When hexagonal La2O3 in P-3m1 (-4.5% biaxial strain in the (11-20) plane, other dimensions held) is calculated with MACE-MPA-0 (machine-learned potential), the energy relative to the unstrained cell is 53.05 meV/atom and the mean in-plane stress, positive in tension is -12.89 GPa.
We ran DFT (r2SCAN) on ordered Mg₀.₅Zn₀.₅O in P4/mmm and found that its volume is 9.5 Å³ per atom.
When Ag₂Cu₃Cl₄Br in R3m is calculated with DFT-PBE, the lattice constant a is 3.941 Å, the lattice constant c is 51.52 Å, the density is 4.515 g/cm³ and the mean distance to the nearest neighbour is 2.416 Å.
When ScInO₃ in R3c (biaxially strained by -1% in the (10-10) plane) is calculated with DFT (r2SCAN), the volume is 12.1 Å³ per atom.
We ran DFT (LDA) on gamma-trigermanium tetranitride in Fd-3m and found that its computed smallest direct gap is 1.908 eV.
We ran HSE06@PBE on ordered In₀.₇₅Ga₀.₂₅P in Cm (under uniaxial strain of +0.5% in the [001] direction) and found that its computed smallest direct gap is 1.284 eV. In experiments on In0.75Ga0.25P (P63mc), the band gap is 1.6 eV (nanostructure, 10 K, photoluminescence assigned to band-to-band emission).
When NbW₃S₈ in P-6m2 (biaxially strained by -1.2% in the (0001) plane) is calculated with GFN1-xTB (tight binding), the energy relative to the unstrained cell is 3.216 meV/atom and the mean in-plane stress, positive in tension is -2.680 GPa.
We ran HSE06@PBE on BAlAsBi in R3m (on the lattice of BAlAsSb) and found that its computed smallest direct gap is 1.216 eV.
We ran rVV10 on GaAlPSb in P3m1 (remark: without LO-TO splitting) and found that its highest zone-center phonon frequency is 400 cm⁻¹.
When NbW₂MoSi₈ in P2/m (+2.25% biaxial strain in (010), no Poisson relaxation) is calculated with DFT (LDA) (remark: doubtful), the energy relative to the unstrained cell is 21.30 meV/atom.
When Al₃In₂P₃Sb₂ in Cm is calculated with DFT-PBE, the computed band gap is 0.78 eV.
We ran DFT-PBEsol on GePbCSn in P3m1 (biaxially strained by +3% in the (0001) plane) and found that its lattice constant a is 4.106 Å, its lattice constant c is 6.641 Å, its density is 7.030 g/cm³, its mean distance to the nearest neighbour is 2.362 Å, its shortest distance from Ge to its first shell of neighbours is 2.596 Å and its longest distance from Ge to its first shell of neighbours is 2.736 Å.
When ordered Ga₀.₇₅Al₀.₂₅N in P-43m is calculated with vdW-DF, the lowest optical phonon at the zone centre (negative if imaginary) is 181.6 cm⁻¹.
When W₂MoO₉ in Cmmm (biaxially strained by +1.2% in the (001) plane) is calculated with PET-OMat-S (machine-learned potential), the energy relative to the unstrained cell is 5.812 meV/atom and the mean in-plane stress, positive in tension is 4.897 GPa.
When CsSe₂O₆ in Fd-3m is calculated with DFT-PBE, the volume is 13.7 Å³ per atom.
When HgGaSe2 in I-42m is calculated with MACE-MPA-0 (machine-learned potential), the volume is 26.9 Å³ per atom.